Simulation summary

Task: estimate the r²SCAN result for IrV [No. 221].
Answer: density of states within about 0.2 eV of the Fermi level 0.981 states/eV per atom, mean Fermi velocity 3.823 10⁵ m/s, spin polarisation near the Fermi level 82.96 % and largest spin moment on one atom 1.496 μB

Q: What does HSE give for Rb2AuAs [Cmcm]?
A: The mean electron effective mass is 0.40 electron masses.

Q: What does GGA-PBEsol give for CdCsAs [No. 129]?
A: The formation energy is -0.43 eV per atom.

Task: estimate the GGA-PBEsol result for gallium oxide (Ga2O3) [No. 160].
Answer: volume 10.3 Å³ per atom
In the lab, Ga2O3 (C2/m) shows a volume of 10.44 Å³/atom (273 K, diffraction).

Task: estimate the PET-OMat-S (machine-learned potential) result for Pb3Rh5 [No. 65] (remark: without LO-TO splitting).
Answer: highest zone-center phonon frequency 187 cm⁻¹

Task: estimate the GGA-PBEsol result for Ru2YGeSi [No. 107] ((001) biaxial strain, ε = +3%) (remark: doubtful: the average over energy may be far from the value at the Fermi level itself, and can even change the other way).
Answer: density of states within about 0.2 eV of the Fermi level 0.471 states/eV per atom

Q: What does r2SCAN+rVV10 give for V2Mn [I4/mmm] (-1.5% biaxial strain in the (110) plane)?
A: The density of states within about 0.2 eV of the Fermi level is 0.459 states/eV per atom, the mean Fermi velocity is 5.269 10⁵ m/s, the energy relative to the unstrained cell is 6.609 meV/atom and the mean in-plane stress, positive in tension is -6.007 GPa.

Q: What does HSE give for WMo4Ta [No. 38]?
A: The formation energy is -0.10 eV per atom.

Q: What does HSE give for Pb4ZnSSe4 [R3m]?
A: The calculated band gap is 1.20 eV.

Q: What does r²SCAN give for FeGa2S4 [P-42m] (on the lattice of FeGa2Se4)?
A: The largest spin moment on one atom is 3.476 μB.

Task: estimate the PBEsol+SOC result for HfRh2Fe [P4/mmm] (remark: not the ground state).
Answer: density of states within about 0.2 eV of the Fermi level 1.048 states/eV per atom, largest spin moment on one atom 2.969 μB and largest orbital moment on one atom, in size 0.100 μB

Q: What does r2SCAN+rVV10 give for kotulskite (palladium monotelluride) [No. 194]?
A: The density of states within about 0.2 eV of the Fermi level is 0.510 states/eV per atom and the mean Fermi velocity is 5.826 10⁵ m/s.